| Formula | Symmetry | Case | Functional | Remark | Result | observed |
|---|---|---|---|---|---|---|
| YTaN$_{2}$ | Pnma, #62 | H interstitial (H$_{i}$) | r2SCAN meta-GGA | - | binding energy E$_{b}$ of one inserted H atom -0.14 eV; ΔV on adding one H atom 2.2 Å3; net spin moment change of the simulation cell after inserting one hydrogen atom 0.00 Bohr magnetons | - |
| TlIr$_{2}$O$_{4}$ | Pmmn, #59 | spin polarization neglected | r2SCAN meta-GGA | - | formation energy per atom -0.7 eV/atom | - |
| LaTaON$_{2}$ (lanthanum tantalum oxynitride) | Pna2$_{1}$, #33 | - | TASK | - | calculated E$_{gap}$ 2.0 eV | LaTaON2 (alloy, C2/m): band gap = 1.9 eV (optical measurement) |
| Na3AuGa4Si8O24 | P2 | - | r2SCAN meta-GGA | - | compression modulus 133 GPa | - |
| CuTaW$_{3}$S$_{8}$ | P6$_{3}$/mmc, #194 | - | r2SCAN meta-GGA | - | shear modulus G 40 GPa; Young's modulus (Y) 104 GPa | - |
| BN (boron nitride) | P6$_{3}$/mmc, #194 | - | the study of doping limits (r²SCAN+rVV10, against HSE06's band edges) | - | p-type pinning level E$_{pin}$ − E$_{VBM}$ -1.19 eV | - |
| MgCd2ZnTe4 | I-4 | - | HSE06 hybrid DFT | - | calculated minimum direct band gap 2.08 eV | - |
| Rh6InAl4Sn | Amm2 | - | r2SCAN meta-GGA | - | total magnetic moment per atom 0.0 μB/atom | - |
| Cs$_{3}$Mg$_{2}$ZnAs$_{3}$ | C2/m, #12 | - | HSE06 hybrid DFT | - | calculated E$_{gap}$ 1.5 eV | - |
| Be$_{11}$CrSe$_{12}$(001) | Fdd2, #43 | - | r2SCAN meta-GGA | perhaps lowered by a distortion | surface energy 0.1 J m⁻² | - |
| cubic antimony sesquioxide | - | - | HSE06 hybrid DFT | - | calculated E$_{gap}$ 4.1 eV | band gap = 4.2 eV (senarmontite) |
| RaB$_{2}$O$_{4}$ | R3c, #161 | - | r²SCAN+rVV10 | - | density 5.15 g cm⁻³; energy relative to competing phases 22 meV atom⁻¹; cohesive energy E$_{c}$ 6.55 eV/atom | - |
| Ta$_{6}$Au$_{5}$C$_{4}$ | R$\bar{3}$m, #166 | - | r2SCAN meta-GGA | - | total magnetic moment per atom 0.0 μB/atom | - |
| VF$_{4}$ (vanadium(IV) fluoride) | P2$_{1}$/c, #14 | (100) facet | HSE06, as a correction to r²SCAN+rVV10 | - | IP (HSE06) 10.44 eV; E$_{vac}$ − E$_{CBM}$ (HSE06, most stable face) 6.42 eV | - |
| WMoO6 | P21 | - | r2SCAN meta-GGA | - | volume 13 Å3/atom | - |
| ZrSiO$_{4}$ (zirconium(IV) silicate) | Ia$\bar{3}$d, #230 | - | PBEsol, with faces that a learned potential relaxed and DFT didn't | - | formation energy of a 5 nm nanoparticle from MLIP-relaxed slabs (no DFT relaxation) -2.857 eV/atom | - |
| CuTi$_{4}$Se$_{8}$ | P$\bar{3}$m1, #164 | - | r²SCAN+rVV10 | - | volume 20 Å3/atom | - |
| HgMo$_{2}$Te$_{4}$ | R$\bar{3}$m, #166 | - | HSE06+D3 | - | calculated minimum direct band gap 1.71 eV; calculated E$_{g}$^SOC 1.02 eV; density 8.96 g cm⁻³; energy relative to competing phases 25 meV atom⁻¹ | - |
| Si$_{3}$O$_{6}$S | P1, #1 | - | HSE06 hybrid DFT | - | calculated minimum direct band gap 3.45 eV | - |
| KTl$_{3}$Cr$_{2}$V$_{2}$Cl$_{10}$F$_{2}$ | P1, #1 | - | r2SCAN meta-GGA | the magnetic order is undecided | total magnetic moment per atom 0.0 μB/atom | - |
| Ca$_{5}$SnS$_{6}$(0001) | P$\bar{3}$m1, #164 | - | r²SCAN+rVV10 | - | E$_{vac}$ − E$_{VBM}$ 5.5 eV | - |
| B20 cobalt monosilicide | P2$_{1}$3, #198 | - | r2SCAN meta-GGA | - | r²SCAN adsorption energy of F -1.20 eV | - |
| Mn$_{5}$Si$_{3}$ | P6$_{3}$/mcm, #193 | - | HSE06 hybrid DFT | the magnetic order is undecided | total magnetic moment per atom 2.1 μB/atom | - |
| YNb2C3 | P-3m1 | - | r2SCAN meta-GGA | - | energy relative to competing phases 20 meV atom⁻¹; density of states at the Fermi level 0.31 per eV per atom | - |